DFT results

When TiS [P63/mmc] is calculated with HSEsol (remark: without LO-TO splitting), the highest Γ-point phonon frequency is 369 1/cm.
We ran PBEsol+D3 on rhombohedral lithium indium sulfide [R3̄m, no. 166] (remark: without LO-TO splitting) and found that its highest Γ-point phonon frequency is 337 1/cm. As measured, LiInS2 (Pna21) has a highest zone-centre phonon of 400.4 cm⁻¹ (single crystal, polarized infrared reflectivity fit).
We ran DFT (r2SCAN) on Li2ZnThTe4 [P2/m] (remark: without LO-TO splitting) and found that its highest Γ-point phonon frequency is 276 1/cm.
We ran DFT-PBEsol on orthorhombic titanium vanadium molybdenum silicide (Ti₂VMoSi₄) [Pmm2, no. 25] (remark: without LO-TO splitting) and found that its highest Γ-point phonon frequency is 436 1/cm.